Calculated properties

Q: What does HSE06 give for U2CuAuSn2 (P-6m2) (1 + 1 superlattice)?
A: The computed energy gap is 0.0 eV.

Q: What does vdW-DF2 give for MgCo$_{2}$Zn$_{3}$Sn$_{2}$ (#156)?
A: The density of states N(E) averaged over approximately E$_{F}$ ± 0.4 eV is 0.487 states/eV per atom.

Task: estimate the LDA result for NbRuO$_{4}$ (#65) (1/1 SL).
Answer: density of states N(E) averaged over approximately E$_{F}$ ± 0.4 eV 0.672 states/eV per atom

Q: What does PBEsol+SOC give for Co2Al2SiGe (P4mm) (1 + 1 superlattice)?
A: The max. abs. orbital moment on a single atom is 0.012 μ_B.

Task: estimate the vdW-DF3-opt1 result for Zr$_{4}$TaWAu$_{2}$ (#51) (2/2 SL).
Answer: density of states N(E) averaged over approximately E$_{F}$ ± 0.4 eV 0.923 states/eV per atom

Q: What does LDA give for a sheet of TaSe2 (two layers, parallel, Se over a deeper Se)?
A: The density of states N(E) averaged over approximately E$_{F}$ ± 0.2 eV is 0.577 states/eV per atom.

Task: estimate the SevenNet-l3i5 (machine-learned potential) result for ZrTiNb$_{4}$Cd$_{2}$ (#115) (1/1 SL).
Answer: VRH shear modulus G 23.52 GPa, polycrystalline Young's modulus (Hill) 66.88 GPa, maximum zone-centre vibrational frequency of the computational cell 221.5 1/cm, VRH Poisson's ratio 0.422, longitudinal acoustic velocity (polycrystalline average) 4.679 km s⁻¹ and aggregate shear-wave velocity V$_{S}$ 1.722 km s⁻¹

Task: estimate the r²SCAN result for VRh (Cmmm).
Answer: volume 13 Å3/atom
In experiments on VRh (P4/mmm), the volume is 13.58 Å³/atom (diffraction).